Computed values

Al2Nb (No. 191); SevenNet-l3i5 (machine-learned potential); ΔE_f: -0.33 eV per atom
GaAl2As3 (No. 44); hybrid DFT (HSE06); computed minimum direct band gap: 2.265 eV
ordered Ba0.5Sr0.5ZrO3 (No. 38); HSE06@PBE; computed band gap: 5.11 eV
defect chalcopyrite cadmium aluminum sulfide (No. 82), at 4 gigapascals; HSE06@PBE; computed minimum direct band gap: 4.213 eV; vs experimental value: CdAl2S4 (tetragonal, I-4) at ambient pressure: band gap 4.2 eV (approximate)
Sn3GeTe4 (R3m), -1.2% biaxial strain in the (10-10) plane; PET-OMat-S (machine-learned potential); average volume per atom: 32.0 Å3/atom
ordered Ga0.5Al0.5N (No. 156), +1.5% (11-20) biaxial strain; DFT (LDA); computed band gap: 2.88 eV
PtPb3Se2Te2 (No. 6); GFN1-xTB (tight binding) (remark: doubtful: it relaxed to a cell whose proportions differ from the given one's by over 8%); average volume per atom: 26.2 Å3/atom
Ba2ScNbO6 (No. 123), P4/mmm site ordering, fraction of unlike pairs = 67%; DFT (PBEsol); E − E(Fm-3m ordering): 20.11 meV per atom
ordered Mg0.75Cd0.25Se0.5Te0.5 (No. 47); PET-OMat-S (machine-learned potential); ΔE_f: -0.81 eV per atom
vacancy-ordered double perovskite cesium palladium(IV) bromide; DFT (PBEsol) (remark: doubtful); harmonic mean of the directional hole effective masses: 1.181 m₀
ZnCr2Te4 (No. 227); PET-OMat-S (machine-learned potential); aggregate compressional wave velocity V_P: 3.652 km/s; transverse acoustic velocity v_T in polycrystalline form: 1.902 km/s; Debye temperature (elastic): 212.0 K
HfNbN2 (C2/m), -1.2% uniaxial strain along [100]; DFT (PBEsol); computed band gap: 0.00 eV
Ge3C (No. 156); DFT (r2SCAN); electronic density of states near the Fermi level (within about 0.2 eV): 0.108 states/eV per atom
ordered CsO3I0.5Br0.5 (No. 8); SevenNet-0 (machine-learned potential); min. optical phonon freq. at Γ (imag. as negative): 42.42 cm⁻¹
IrCuAl2 (No. 186), uniaxial strain ∥ [1-100]: +2.4%; DFT (PBEsol); average volume per atom: 14.6 Å3/atom
O'3-NaNiO2 (C2/m); WC; largest local spin magnetic moment μ_spin: 0.728 μB; vs experimental value: ordered moment 1 μB (monoclinic Jahn-Teller distorted layered structure, powder, for Ni, neutron diffraction)
KCoF3 (P4/mmm); DFT (PBE); largest local spin magnetic moment μ_spin: 2.550 μB; vs experimental value: ordered moment 3.33 μB (powder, for Co, neutron diffraction)
ordered Cd0.75Zn0.25S0.75Se0.25 (No. 6), uniaxial strain ∥ [010]: +1.5%; DFT (r2SCAN); harmonic mean of the directional hole effective masses: 0.441 m₀; energy difference ΔE with respect to the unstrained lattice: 0.801 meV per atom; σ_uniaxial (tensile > 0): 0.782 GPa
NaBiO2 (No. 194); SevenNet-l3i5 (machine-learned potential); average volume per atom: 19.4 Å3/atom; vs experimental value: NaBiO2 (C2/c): volume 15.60 Å³/atom (diffraction)
hcp Mg (P63/mmc); DFT (PBEsol); electronic density of states near the Fermi level (within about 0.2 eV): 0.425 states/eV per atom; Fermi velocity averaged over the Fermi surface: 9.393 10⁵ m/s; intraband plasma frequency ω_p (isotropic average): 7.682 eV; intraband plasma frequency ω_p (E ∥ ab): 7.539 eV; Drude plasma frequency for light polarized along c: 7.960 eV; direction-averaged resistivity scaling figure of merit (ρ_0λ): 9.473 10⁻¹⁶ Ω m²
TaSi4C5 (No. 156); GFN1-xTB (tight binding) (remark: without LO-TO splitting); highest-frequency Γ mode without LO–TO splitting: 792 cm⁻¹
ordered Sc0.5Ga0.5N (No. 156), at the lattice parameters of AlGaN2; DFT (PBE); low-frequency dielectric constant: 10.9
CaMnF4 (No. 140), +1.2% (001) biaxial strain; DFT (PBE); computed band gap: 2.21 eV
β-tridymite silicon(IV) oxide, +0.75% shear deformation between [0001] and [1-100]; HSE06@PBE; computed minimum direct band gap: 7.131 eV; vs experimental value: unstrained SiO2 (P42/mnm): optical gap 8.75 eV (single crystal, 290 K, optical absorption threshold)